Compound, Space group, Functional, Static relative permittivity, lab value
AuCsSe2, No. 15, r²SCAN+rVV10, 8, -
PdTeO3, No. 12, r²SCAN+rVV10, 8, -
Li2HF, No. 156, r²SCAN, 5, -
PbSb2Te4, No. 166, r²SCAN+rVV10, 157, -
RhBiSe, No. 198, r²SCAN+rVV10, 35, -
GaKS2, No. 166, r²SCAN, 16, -
rhombohedral GeTe, -, r²SCAN+rVV10, 82, -
VBiSr2O6, No. 36, r²SCAN, 12, -
MgGeO3, No. 33, r²SCAN, 33, "MgGeO3 (Pbca): static permittivity = 6.8 (polycrystal, microwave dielectric measurement)"
ordered Cs0.5K0.5LaO2, No. 6, GGA-PBEsol, 20, -
ZnNaP, No. 129, r²SCAN, 16, -
Ga2BaTe4, No. 66, r²SCAN+rVV10, 11, -
CaLiCsS2, No. 119, r²SCAN, 12, -
LuSbO4, No. 15, r²SCAN, 14, -
Ga2Sr3As4, No. 15, r²SCAN, 18, -
Nb2Ca2O7, No. 4, r²SCAN, 36, "static permittivity = 45 (monoclinic, constant strain, 11 component)"
HgNa2O2, No. 139, r²SCAN, 6, -
Pb7Ca2F18, No. 136, GGA-PBEsol, 22, -
LuRb2CsF6, No. 14, r²SCAN, 8, -
Rb2TeI2Cl4, No. 87, r²SCAN+rVV10, 7, -
LuNa3F6, No. 8, r²SCAN+rVV10, 6, -
Pb2CN2S, No. 166, r²SCAN+rVV10, 68, -
AlNaSe2, No. 140, r²SCAN+rVV10, 12, -
YSeF, No. 63, r²SCAN+D4, 14, -